LiZrSe2, (11-20) slab, thickness ≈ 11 Å, S substituted for the outermost Se by HSE06 => calculated VBM–CBM gap 0.00 eV
CuBC4N4 in P-43m, aluminum at the nitrogen position (AlN), 1-in-16 replacement by PBEsol => cell spin magnetic moment 2 Bohr magnetons, largest on-site spin moment 0.738 Bohr magnetons
Y4Rh3Bi8 in P-4m2, neutral Rh-on-Bi antisite (site 3 of 4), 30-atom cell by HSE06 => DOS near E_F (about ±0.4 eV) 0.570 states/eV per atom
CaMgSb2(100) surface in Pmmn, slab thickness = 6.5 Å by r²SCAN => surface energy σ 0.85 J/m2
WPt3 in Pmmn, neutral platinum vacancy (VPt) (site 2 of 2), 32-atom supercell by HSE06 => DOS near E_F (about ±0.4 eV) 0.435 states/eV per atom
MnAl2Si in P6_3/mmc, iron at the aluminum position (FeAl), 1-in-16 replacement by r²SCAN (remark: doubtful) => DOS near E_F (about ±0.4 eV) 0.432 states/eV per atom, spin polarization near the Fermi level -10.64 %, cell spin magnetic moment 5.114 Bohr magnetons, largest on-site spin moment 2.716 Bohr magnetons
rock-salt ScAs in Fm-3m, (001) surface, 8.1 Å film by HSE06 => calculated VBM–CBM gap 0.00 eV [measured: bulk ScAs (Fm-3m): band gap 0 eV (metallic, no gap)]
Co5Al(10-10) surface in P-62m, slab thickness = 7.4 Å by r²SCAN => surface energy σ 2.54 J/m2
Co, (0001) slab, thickness ≈ 10 Å, Ir substituted for the outermost Co by PBEsol => net magnetic moment μ 1.06 μB per atom
CdHg2Zn3S6 in P3m1, B substituting for Zn (site 2 of 3), 1 in 9 by PET-OMat-S (machine-learned potential) => substitutional energy 2.83 eV
L10 AuCu in P4/mmm, Mo substituting for Au, 1 in 16 by r²SCAN => lattice parameter a 2.837 angstrom, unit-cell parameter c 3.596 angstrom, average nearest-neighbor distance at the 12-coordinate dopant site 2.708 angstrom, atomic volume change ΔΩ/Ω_0 -0.330 %
NiSb2 in Pa-3, (001) surface, 6.2 Å film by HSE06 (remark: doubtful: it includes the strain energy of another functional's geometry) => surface energy σ 0.55 J/m2
SrMg4 in I4/m, (110) surface, 15.2 Å film by HSE06 (remark: doubtful: it includes the strain energy of another functional's geometry) => surface energy σ 0.64 J/m2
InAl8 in I4/mmm, (001) surface, 4.0 Å film by PET-OMat-S (machine-learned potential) => surface energy σ 0.78 J/m2
ScIn2Hf4N7 in C2/m, lead at the indium position (PbIn), 1-in-4 replacement by r²SCAN => substitutional energy 1.69 eV
MgCd3Hg2Te6 in C2 by r²SCAN => lattice parameter a 6.537 angstrom, cell length b 19.66 angstrom, unit-cell parameter c 6.550 angstrom
In3AlN3As in Pm, neutral antisite indium on the arsenic sublattice (InAs), 32-atom simulation cell, with respect to the elemental phases by MACE-MPA-0 (machine-learned potential) (remark: doubtful: it relaxed to a cell whose proportions differ from the given one's by over 8%) => formation energy E_f 0.75 eV
Hf4AuGeN2 in P-6m2, (11-20) surface, 6.4 Å film by r²SCAN => mean NN distance 2.268 angstrom, distance between the top and bottom atomic planes of the slab 5.345 angstrom, minimum interatomic distance 2.054 angstrom
pyrochlore La2Ir2O7, phosphorus at the oxygen position (PO) (next to 4 La), 1-in-28 replacement by r²SCAN (remark: doubtful: a label or description may not fit the structure that was computed) => average nearest-neighbor distance at the 4-coordinate dopant site 2.166 angstrom
Y4SeS2 in R-3m, (10-11) surface, 6.6 Å film by r²SCAN => surface energy σ 1.14 J/m2
Au2Cu2AlIn3Te8 in C2 by PET-OMat-S (machine-learned potential) => transverse sound velocity v_t of the polycrystalline aggregate 1.643 km/s, θ_D from elastic constants 172.9 K
L12 Pt3In in Pm-3m, arsenic at the indium position (AsIn), dopant: As, 12.5% by PBEsol => DOS near E_F (about ±0.4 eV) 0.621 states/eV per atom
ZrWGe in Pnma, neutral helium interstitial (He_i), 24-atom simulation cell, with respect to the elemental phases by r²SCAN => formation energy E_f 4.25 eV
Ti4SiC2As in P-6m2 by vdW-DF3-opt1 (remark: doubtful: it includes the strain energy of another functional's geometry) => ΔE_f -0.93 eV/atom